Calculated properties

crystal & symmetry & system & functional & computed energy band gap [eV] & expt. \\
\hline
Cd2 S1 Te1 & #38 & - & r2SCAN+rVV10 & 0.00 & - \\
Hf2 Se10 Sn1 V2 & #164 & - & HSE & 0.00 & - \\
chalcopyrite CuAlTe2 & - & - & B3LYP & 2.52 & band gap = 2.06 eV \\
Ba2SrLu4O9 & R32 & at 10 GPa & HSE & 4.84 & - \\
Br6 Sn1 Ti1 & #12 & - & r2SCAN+D3(BJ) & 0.76 & - \\
Al2SiO5 & Cmcm & - & HSE & 7.71 & Al2SiO5 (Pnma): band gap = 9.1 eV (single crystal, XPS valence edge plus core-level electron energy loss onset) \\
Al1 Mn1 Nb1 & #194 & spin polarization neglected & MS0 & 0.00 & - \\
Pd3InSn2 & P6/mmm & P6/mmm order with 60% unlike pairs & r²SCAN & 0.00 & - \\
Ti3Ni4Ge2Si2 & Immm & +2% biaxial strain in the (001) plane & GGA-PBEsol & 0.00 & - \\
Au4 In1 Sb1 Sn2 & #139 & - & HSE & 0.00 & - \\
double perovskite Ba2InNbO6 & - & - & HSE & 5.22 & - \\
C18H4Cl4N4S4 & #2 & - & r2SCAN+rVV10 & 1.29 & - \\
Cl1 Eu1 H1 & #129 & uniaxial [110] strain of +1%, laterally clamped & HSE & 2.00 & - \\
Hf2 Si1 & #140 & -3% [100] uniaxial strain & OFR2 & 0.00 & - \\
N3 W2 Zr2 & #12 & -0.8% [100] uniaxial strain & MVS & 0.00 & - \\
H6 Mg1 Sr2 & #164 & - & HSE & 3.72 & - \\